Simulation summary

Q: What does DFT (PBE) give for fcc nickel?
A: The elastic tensor component C12 is 157.0 GPa, the elastic tensor component C44 is 127.6 GPa and the maximum local spin moment is 0.607 μB.
In the lab, Ni (Fm-3m) shows a C12 of 152 GPa (single crystal, 298 K), a C44 of 125 GPa (single crystal, 300 K) and an ordered moment of 0.6 μB (fcc, for Ni, 0 K, neutron diffraction).

Task: estimate the DFT (PBE) result for cubic Co3Ag (space group Pm-3m, cubic) (in the unit cell of RhCo3).
Answer: elastic tensor component C12 179.1 GPa, elastic tensor component C44 129.4 GPa, maximum local spin moment 1.717 μB, Poisson's ratio (Hill) 0.313, polycrystalline longitudinal sound velocity 5.843 km s⁻¹ and shear sound speed (polycrystalline) 3.047 km s⁻¹

Q: What does DFT (PBEsol) give for cubic cobalt (space group Fm-3m, cubic) (remark: doubtful)?
A: The elastic tensor component C12 is 190.3 GPa.
Experiment gives Co (Fm-3m) a C12 of 160 GPa (298 K).

Task: estimate the DFT (PBE) result for bcc Fe (space group Im-3m).
Answer: elastic tensor component C12 146.2 GPa, elastic tensor component C44 100.2 GPa, maximum local spin moment 2.166 μB, Poisson's ratio (Hill) 0.306, polycrystalline longitudinal sound velocity 6.091 km s⁻¹ and shear sound speed (polycrystalline) 3.222 km s⁻¹
When Fe (Im-3m) is measured, the C12 is 140 GPa (α, 298 K), the C44 is 116 GPa (bcc, 250 K), the ordered moment is 2.2 μB (for Fe, neutron scattering), the Poisson's ratio is 0.29 (α, bcc), the longitudinal speed of sound is 5.95 km/s (298 K, electrolytic iron) and the transverse speed of sound is 3200 m/s.

Q: What does DFT (PBEsol) give for ScNi3 (space group Pm-3m) (on the lattice of ScPd3)?
A: The elastic tensor component C12 is 28.34 GPa, the elastic tensor component C44 is 44.75 GPa, the maximum local spin moment is 0.221 μB, the Poisson's ratio (Hill) is 0.188, the polycrystalline longitudinal sound velocity is 4.063 km s⁻¹ and the shear sound speed (polycrystalline) is 2.519 km s⁻¹.

Q: What does DFT (PBEsol) give for CsCl-type FeCo?
A: The elastic tensor component C12 is 177.8 GPa, the elastic tensor component C44 is 143.7 GPa, the maximum local spin moment is 2.714 μB, the Poisson's ratio (Hill) is 0.301, the polycrystalline longitudinal sound velocity is 6.318 km s⁻¹ and the shear sound speed (polycrystalline) is 3.370 km s⁻¹.
In the lab, it shows an ordered moment of 2.9 μB (for Fe).